{"compound": "TiGeSi", "space_group": "F222", "system": "+3% uniaxial strain along [100]", "method": "CHGNet 0.3.0 (machine-learned potential)", "volume per atom [Å3/atom]": 15}
{"compound": "Pt2NiCu9", "space_group": "P4/mmm", "method": "MACE-MPA-0 (machine-learned potential)", "E_form [eV per atom]": -0.1}
{"compound": "HfZrN2", "space_group": "P-6m2", "system": "-2% uniaxial strain along [0001]", "method": "PET-MAD-S 1.6 (machine-learned potential)", "E(ε) − E(0) [meV per atom]": 6.865, "axial stress under uniaxial loading (tensile positive) [GPa]": -9.513}
{"compound": "strontium", "space_group": "Fm-3m", "experiment": "volume 56.32 Å³/atom (diffraction)", "method": "DFT (PBE)", "volume per atom [Å3/atom]": 55}